| Formula | Symmetry | Case | Functional | Remark | Result | measured |
|---|---|---|---|---|---|---|
| H1 Na1 Pb1 | P2₁/m, monoclinic | - | DFT-HSE06 | - | cell volume per atom 23.0 A^3/atom | - |
| mercuric cyanamide (HgCN₂) | P2₁/c, monoclinic | +2.4% strain applied along the [001] axis | SG4 | - | calculated band gap E_g 2.01 eV | - |
| In2 Ni1 | Fm3̄m, cubic | -1% biaxial strain parallel to (001) | SevenNet-l3i5 (machine-learned potential) | - | min. optical phonon freq. at Γ (imag. as negative) 111.1 cm⁻¹ | - |
| Hf1 S2 Se2 V1 | C2/m, monoclinic | - | vdW-DF-cx | doubtful: it includes the strain energy of another functional's geometry | formation energy from the elements -1.14 eV atom⁻¹ | - |
| SrZrN2 | R-3m | - | GW (G0W0@r²SCAN) | - | calculated band gap E_g 0.83 eV | - |
| Cs2GeF2Cl4 | I4/mmm | +3% biaxial strain in the (001) plane, other dimensions held | DFT-r2SCAN | - | mean electronic dielectric constant ε_∞ 2.349; directionally averaged long-wavelength refractive index 1.533; signed birefringence (n_ε − n_ω) -0.057 | - |
| Be1 Cd4 S5 | I4̄, tetragonal | under 1 GPa | HISS+SOC | - | calculated E_g^dir 3.095 eV | - |
| TaMo3 | P4/nmm | - | DFT-r2SCAN | - | ρ_ab (phonon-limited, 300 K) 4.431 μΩ cm; phonon-limited resistivity along the c axis at 300 K 5.280 μΩ cm; EPC constant λ 0.199; electron MFP at 300 K 23.32 nm | - |
| Y2SiSe | P4/mmm | - | DFT-r2SCAN | - | min. optical phonon freq. at Γ (imag. as negative) 101.9 cm⁻¹ | - |
| Cr1 Sn2 | I4/mmm, tetragonal | - | DFT (LDA) | without LO-TO splitting | highest optical phonon frequency at Γ 220 cm⁻¹ | - |
| Ga1 In1 N4 Sc2 | P2/m, monoclinic | - | DFT-PBEsol | - | calculated band gap E_g 1.55 eV | - |
| AlB2-type zirconium boride | - | -0.8% strain applied along the [11̄00] axis | LAK | - | cell volume per atom 10.4 A^3/atom | unstrained ZrB2 (P6/mmm): volume = 10.18 Å³/atom (diffraction) |
| Ca1 F6 Mg1 Rb2 | Fm3̄m, cubic | - | SevenNet-0+D3(BJ) (machine-learned potential) | - | B_0 58 GPa | - |
| SnTi2Te6 | C2/m | - | r²SCAN+rVV10 | doubtful | electronic DOS in a window of about ±0.2 eV centered on the Fermi energy 0.411 states/eV per atom | - |
| Al4 As3 Sb1 | P4̄3m, cubic | - | PET-OMat-S+D3(BJ) (machine-learned potential) | - | formation energy from the elements -0.30 eV atom⁻¹ | - |
| In3Sn | I4/mmm | - | DFT-PBEsol | without LO-TO splitting | highest optical phonon frequency at Γ 113 cm⁻¹ | - |
| Ba2CaWO6 | C2/m | - | r²SCAN+rVV10 | - | cell volume per atom 14.7 A^3/atom | Ba2CaWO6 (I4/m): volume = 14.76 Å³/atom (diffraction) |
| AsNO | Cc | - | B1WC | - | calculated band gap E_g 3.97 eV | - |
| Ca2 Sr1 Zn3 | P4/mmm, tetragonal | - | WC | - | formation energy from the elements -0.19 eV atom⁻¹ | - |
| Ag1 Mo1 Pt1 | I4mm, tetragonal | with the lattice vectors of MoRhPt | DFT-PBEsol | - | ρ_ab (phonon-limited, 300 K) 10.59 μΩ cm; phonon-limited resistivity along the c axis at 300 K 14.02 μΩ cm; EPC constant λ 0.323; electron MFP at 300 K 9.916 nm | - |
| Cu2ZnSnS3Se | P1 | +1% uniaxial strain along [010] | DFT-PBEsol | - | ΔE vs. the undeformed cell 0.316 meV/atom; tension-positive uniaxial stress 0.506 GPa | - |
| fluorite-type LuH2 | Fm-3m | +4.5% shear strain between [001] and [110] | AM05 | - | electronic DOS in a window of about ±0.2 eV centered on the Fermi energy 0.192 states/eV per atom; average Fermi velocity 7.212 10⁵ m/s; ΔE vs. the undeformed cell 5.024 meV/atom; shearing stress 3.512 GPa | - |
| As2 Ba1 Hf1 Ru1 | I4̄m2, tetragonal | - | SevenNet-0 (machine-learned potential) | without LO-TO splitting | highest optical phonon frequency at Γ 185 cm⁻¹ | - |
| LaPtAs | I41md | +3% biaxial strain in the (110) plane | DFT-r2SCAN | - | cell volume per atom 23.4 A^3/atom | - |
| Fe1 O3 Ti1 | Amm2, orthorhombic | - | HISS | - | cell volume per atom 11.7 A^3/atom | Fe1 O3 Ti1 (R-3): volume = 10.53 Å³/atom (diffraction) |
| Al4 N1 P1 Sb2 | Amm2, orthorhombic | - | DFT-HSE06 | - | electronic DOS in a window of about ±0.2 eV centered on the Fermi energy 0.151 states/eV per atom | - |
| BiCuO2 | P63/mmc | - | DFT-PBEsol | doubtful | static dielectric constant ε_0 52.6 | - |
| Ga3 Ge3 Lu1 O14 Si1 | C2/m, monoclinic | - | DFT-r2SCAN | doubtful: the cell and its end members may not have kept one structure | formation energy referenced to the R3̄m phases of Lu₄SiGe₃O₁₄ and Ga₄SiGe₃O₁₄ -0.557 meV/atom | - |
| Ba1 N2 Si1 | I4̄2d, tetragonal | +2.4% biaxial strain parallel to (110) | DFT-HSE06 | - | calculated band gap E_g 3.28 eV | unstrained Ba1 N2 Si1 (Cmce): optical gap = 4.1 eV (roughly, at an unstated temperature) |
| Cs1 Li2 Rb1 S4 Zn2 | C2, monoclinic | - | DFT-HSE06 | - | calculated band gap E_g 3.82 eV | - |
| Cd1 Mg1 S3 Se1 Zn2 | Cm, monoclinic | - | DFT-PBEsol | - | conduction-band effective mass 0.15 m_0 | - |
| Ti3Sn | Pm-3n | - | DFT-r2SCAN | without LO-TO splitting | highest optical phonon frequency at Γ 324 cm⁻¹ | - |